mBEEF gives Mn substituting for Cr in VMo2CrO6 (space group R3) (1 in 4) (remark: doubtful) a total magnetization of the cell of 3 Bohr magnetons and a largest single-site spin moment (m_max) of 2.237 Bohr magnetons.

GGA-PBEsol gives the (110) surface of Y5Zn (space group P4/mmm) (10.0 Å film) a mean nearest-neighbour distance of 3.179 Å, a distance between the top and bottom atomic planes of the slab of 7.295 Å and a shortest interatomic contact of 2.963 Å.

HSE06+D3(BJ) predicts that a two-dimensional structure of Rh1 S3 Sb1 (space group P21/m, #11) (1L) has a theoretical VBM–CBM gap of 1.08 eV.

r²SCAN gives a (001) slab of S2 Sc5 (space group C2/c, #15) (15.5 Å thick layer) an average DOS within approximately ±0.2 eV of the Fermi level of 1.032 states/eV per atom.

mBEEF gives a La substitutional on Sc in LuScO3 (lutetium scandium oxide) (space group P63/mmc, #194) (substituted fraction x = 1/6) (remark: doubtful: the cell isn't fully relaxed) an energy of substitution of 1.16 eV.

r²SCAN gives Ag1 La1 Li2 Y2 (space group I4mm, #107) an average DOS within approximately ±0.4 eV of the Fermi level of 1.000 states/eV per atom and a ΔE_mix vs. P4/mmm LaY2Ag3 and P4/mmm LaY2Li3 of -17.95 meV atom⁻¹.

HSE06 predicts that a (001) slab of Ag1 Ba1 Cr1 Te3 (space group P21/m, #11) (9.5 Å thick layer) (remark: doubtful) has a work function of 5.34 eV.

r²SCAN predicts that a Cl substitutional on O (2-fold site) in α-uranic oxide (space group P-3m1, #164) (substituted fraction x = 1/27) has a total magnetization of the cell of 1 Bohr magnetons and a largest single-site spin moment (m_max) of 0.739 Bohr magnetons.

HSE03+SOC gives Bi2O2Se (bismuth oxyselenide) (space group I4/mmm, #139) a mean atomic volume of 18.5 Å^3/atom. Measurements on it find a volume of 18.49 Å³/atom (diffraction).

HISS gives Ca1 Ga1 Pt1 (space group P-6m2, #187) an average DOS within approximately ±0.2 eV of the Fermi level of 0.465 states/eV per atom and an avg. Fermi velocity vF of 8.048 10⁵ m/s.

rev-vdW-DF2 predicts that a two-dimensional structure of Mo1 Re1 S4 (space group Pmmn, #59) (1L) has a theoretical VBM–CBM gap of 0.00 eV.

r²SCAN+SOC predicts that a neutral Pt-on-Y antisite in Bi1 Pt2 Y2 (space group P4/mbm, #127) (30-atom simulation cell) has an average DOS within approximately ±0.4 eV of the Fermi level of 0.442 states/eV per atom.

HSEsol gives an In substitutional on Ru (14-fold site) in Al4 Ni1 Pt1 Ru2 (space group P4mm, #99) (substituted fraction x = 1/8) an average DOS within approximately ±0.4 eV of the Fermi level of 0.212 states/eV per atom.

r²SCAN predicts that the (110) surface of TiTa2Te4 (space group C2/m) (10.4 Å film) has a theoretical VBM–CBM gap of 0.00 eV.

GGA-PBEsol predicts that a (001) slab of Cd1 Na1 O2 Rb1 (space group C2/c, #15) (9.6 Å thick layer) has a theoretical VBM–CBM gap of 1.33 eV.

r²SCAN predicts that a Ge substitutional on In in In2 Ir2 Sr1 (space group I4/mmm, #139) (substituted fraction x = 1/10) has an energy of substitution of -0.22 eV.

GGA-PBEsol gives Fe2PtNi (space group R-3m) an average DOS within approximately ±0.2 eV of the Fermi level of 0.892 states/eV per atom, an avg. Fermi velocity vF of 3.442 10⁵ m/s, a spin polarization P close to the Fermi level of -58.87 %, a G_VRH of 96.12 GPa, a modulus of elasticity (Hill average) of 251.7 GPa and an elastic stiffness constant C11 of 381.3 GPa.

MS-B86bl predicts that Pd8 V1 (space group I4/mmm, #139) has an average DOS within approximately ±0.4 eV of the Fermi level of 1.016 states/eV per atom.

rev-vdW-DF2 gives C4 Cu1 N3 (space group Ima2, #46) (remark: doubtful) a hole effective mass (harmonic mean over directions) of 1.484 mₑ.

EV93 gives a (110) slab of Ni1 O4 V1 (space group C2/c, #15) (9.0 Å thick layer) a largest single-site spin moment (m_max) of 1.606 Bohr magnetons.

LAK gives a neutral Ti-on-Ta antisite in Ti2Ta3Ge3 (space group P63/mcm) (32-atom cell) (remark: doubtful: the cells may differ in a second way, such as a distortion that only some of them made, so their differences needn't come from the stated change) an average DOS within approximately ±0.4 eV of the Fermi level of 0.606 states/eV per atom.

r²SCAN+SOC gives Li substituting for Nb in NbRu2Al (space group Fm-3m) (1 in 8) an energy of substitution of 2.75 eV.

HSE06 predicts that CaPdPtGe2 (space group I-4m2) (remark: doubtful: it includes the strain energy of another functional's geometry) has a ΔHf of -0.82 eV atom⁻¹.

r²SCAN gives Cl substituting for O (3-fold site) in Ni5O8 (space group R-3m) (1 in 16) an average DOS within approximately ±0.4 eV of the Fermi level of 0.344 states/eV per atom, a spin polarization P close to the Fermi level of 63.99 %, a total magnetization of the cell of 8.998 Bohr magnetons and a largest single-site spin moment (m_max) of 1.643 Bohr magnetons.